Computed values

r²SCAN+SOC predicts that L12 Pt3Sn (Pm-3m) (+2% biaxial strain in the (001) plane) has a V/N of 16.5 A^3/atom. As measured, unstrained Pt3Sn (Pm-3m) has a volume of 16.00 Å³/atom (diffraction).
PBE+D4 gives trigonal CaCd2P2 (P-3m1) a V/N of 22.2 A^3/atom. Experimentally, it has a volume of 22.28 Å³/atom (diffraction).
PW91 predicts that tetragonal HfZr2N3 (I4/mmm) has a V/N of 12.1 A^3/atom.
PET-MAD-S 1.6 (machine-learned potential) gives rhombohedral Al4C3 (R-3m) (-0.5% biaxial strain in the (0001) plane) a V/N of 11.4 A^3/atom. In experiments on unstrained Al4C3 (R-3m), the volume is 11.42 Å³/atom (diffraction).